{"compound": "ordered PbS0.5Se0.5", "space_group": "P4/mmm", "system": "uniaxial [001] strain of +3%, laterally clamped", "method": "TPSS", "calculated smallest direct gap [eV]": 0.387, "measured": "unstrained PbS0.5Se0.5 (alloy, Fm-3m): band gap 0.33 eV (300 K)"}
{"compound": "high-temperature γ-Na2O5Si2", "method": "MACE-MPA-0 (machine-learned potential)", "volume per atom [Å3/atom]": 15.1, "measured": "volume 14.04 Å³/atom (diffraction)"}
{"compound": "Cu4Ni3", "space_group": "C2/m", "method": "PET-OMat-S (machine-learned potential)", "minimum optical phonon frequency ω_min at the Γ point (imaginary modes negative) [cm^-1]": 119.9}
{"compound": "anti-NiAs-type NNb", "system": "+2% strain applied along the [0001] axis", "method": "PBE", "lattice constant a [Å]": 2.970, "lattice parameter c [Å]": 5.675, "ρ_calc [g/cc]": 8.188, "avg. NN distance r_NN [Å]": 2.226, "minimum first-shell coordination distance d_min of N [Å]": 2.226, "largest N–ligand distance in the first coordination shell [Å]": 2.226, "measured": "unstrained NNb (phase not stated): density 8.4 g/cm³ (298 K); unstrained NNb (δ', anti-NiAs type, P63/mmc): a = 2.968, c = 5.535 Å (nominal formula, NbNx)"}
{"compound": "B1 AsGa", "method": "PBE", "ΔE_f [eV per atom]": -0.03, "measured": "AsGa (F-43m): formation enthalpy -17 kcal/mol (298 K)"}
{"compound": "ordered W0.5Mo0.5Se2", "space_group": "P-6m2", "system": "ε_biax = +4.5% in the (0001) plane", "method": "vdW-DF-C09", "volume per atom [Å3/atom]": 21.6}
{"compound": "O6Ti2Zr", "space_group": "C222", "method": "PBEsol", "ΔE_f [eV per atom]": -3.09}
{"compound": "SSb2Te2", "space_group": "R3m", "method": "MACE-MPA-0+D3(BJ) (machine-learned potential)", "remark": "without LO-TO splitting", "highest Γ-point phonon frequency [cm^-1]": 221}
{"compound": "Te2W", "system": "nanosheet", "method": "PBEsol", "conduction band minimum below the vacuum level [eV]": 3.58}
{"compound": "ZnGa2Se4", "space_group": "Ama2", "method": "PBEsol", "calculated smallest direct gap [eV]": 0.774, "measured": "ZnGa2Se4 (defective stannite, I-42m): band gap 2.44 eV (single crystal, 0 K, temperature-dependent optical absorption)"}
{"compound": "ordered Zr0.5Ti0.5O2", "space_group": "I-4m2", "system": "ε_biax = -1% in the (001) plane", "method": "GW (G0W0@PBE)", "calculated smallest direct gap [eV]": 4.183, "measured": "unstrained Zr0.5Ti0.5O2 (alloy, Pbcn): band gap 3.65 eV (diffuse reflectance at room temperature)"}
{"compound": "CoFeNi", "space_group": "P3m1", "method": "PBE", "ΔE_f [eV per atom]": 0.03}
{"compound": "ordered Ga0.5Al1.5Se3", "space_group": "Cm", "method": "mBJ", "remark": "doubtful", "orientationally averaged effective hole mass (harmonic average) [m_0]": 1.012}
{"compound": "Hg2SSe", "space_group": "P-4m2", "system": "+0.5% uniaxial strain along [001]", "method": "PBEsol", "remark": "without LO-TO splitting", "highest Γ-point phonon frequency [cm^-1]": 227}
{"compound": "IrO8RuW2", "space_group": "Cmm2", "method": "PET-OMat-S (machine-learned potential)", "Hill shear modulus [GPa]": 94.49, "Young's modulus (Voigt–Reuss–Hill average) [GPa]": 250.2, "ν_H": 0.324, "polycrystalline longitudinal elastic wave velocity v_l [km/s]": 6.177, "transverse wave speed c_T in a polycrystalline solid [km/s]": 3.154, "Debye temperature from elastic wave velocities [K]": 466.2}
{"compound": "As3In7P4", "space_group": "Cm", "system": "+2.4% biaxial strain in (001), no Poisson relaxation", "method": "PBEsol+D3(BJ)", "strain energy per atom [meV atom⁻¹]": 14.11, "average in-plane normal stress (+ tensile, − compressive) [GPa]": 3.401}
{"compound": "AgBiOTe", "space_group": "P4/nmm", "method": "PBEsol", "lattice constant a [Å]": 4.065, "lattice parameter c [Å]": 9.960, "ρ_calc [g/cc]": 9.290, "avg. NN distance r_NN [Å]": 2.615, "minimum first-shell coordination distance d_min of O [Å]": 2.364, "largest O–ligand distance in the first coordination shell [Å]": 2.364}
{"compound": "Hf3IrSi4", "space_group": "Pm", "method": "PET-OMat-S (machine-learned potential)", "Hill shear modulus [GPa]": 66.78, "Young's modulus (Voigt–Reuss–Hill average) [GPa]": 175.6, "ν_H": 0.315, "polycrystalline longitudinal elastic wave velocity v_l [km/s]": 4.811, "transverse wave speed c_T in a polycrystalline solid [km/s]": 2.500, "Debye temperature from elastic wave velocities [K]": 328.4}
{"compound": "MgBe4Au3", "space_group": "R3", "method": "MACE-MPA-0 (machine-learned potential)", "bulk modulus B_0 [GPa]": 130}
{"compound": "FeMo2O18V6", "space_group": "C2", "method": "PBE+U", "largest single-site spin moment (m_max) [μB]": 3.710}
{"compound": "Al2GeO7Si", "space_group": "Cm", "method": "r²SCAN", "calculated smallest direct gap [eV]": 4.551}
{"compound": "ordered Hf0.25Ti0.75O2", "space_group": "Cmmm", "system": "+0.75% strain applied along the [010] axis", "method": "GFN1-xTB (tight binding)", "strain energy per atom [meV atom⁻¹]": 0.408, "axial stress under uniaxial loading (tensile positive) [GPa]": 1.788}
{"compound": "ordered Cd0.5Zn0.5Se", "space_group": "R3m", "method": "PBE+D4", "calculated E_gap [eV]": 0.68, "measured": "Cd0.5Zn0.5Se (alloy, F-43m): band gap 2.1 eV (experimental value quoted from Adachi's 2009 compilation)"}
{"compound": "OPd", "space_group": "F-43m", "method": "PBE", "electronic density of states near the Fermi level (within about 0.2 eV) [states/eV per atom]": 1.716, "average band velocity magnitude at E_F [10⁵ m/s]": 2.844}
{"compound": "In3AlN2P2", "space_group": "Cmm2", "method": "r²SCAN", "remark": "doubtful", "electronic density of states near the Fermi level (within about 0.2 eV) [states/eV per atom]": 0.039}
{"compound": "CrP8Ta", "space_group": "C2", "method": "PBEsol", "electronic density of states near the Fermi level (within about 0.2 eV) [states/eV per atom]": 0.256}
{"compound": "ordered SnS1.75Se0.25", "space_group": "P3m1", "system": "+4.5% strain applied along the [0001] axis", "method": "HSE06", "calculated smallest direct gap [eV]": 1.865}
{"compound": "AsBPSb", "space_group": "R3m", "method": "r²SCAN", "volume per atom [Å3/atom]": 21.9}
{"compound": "ordered Ga0.75Al0.25P", "space_group": "Cm", "system": "ε_biax = +2% in the (010) plane", "method": "r²SCAN", "orientationally averaged effective hole mass (harmonic average) [m_0]": 0.260, "strain energy per atom [meV atom⁻¹]": 9.582, "average in-plane normal stress (+ tensile, − compressive) [GPa]": 3.763}
{"compound": "BaMnO5Y2", "space_group": "Immm", "method": "r²SCAN", "total magnetic moment per atom [μ_B/atom]": 0.52}
{"compound": "O3W", "space_group": "P4/nmm", "system": "ε_biax = -1% in the (110) plane", "method": "PBE", "volume per atom [Å3/atom]": 14.0, "measured": "unstrained O3W (P4/nmm): volume 13.83 Å³/atom (diffraction)"}
{"compound": "TiPt2S6", "space_group": "P-3m1", "method": "PBE", "electronic density of states near the Fermi level (within about 0.2 eV) [states/eV per atom]": 0.171}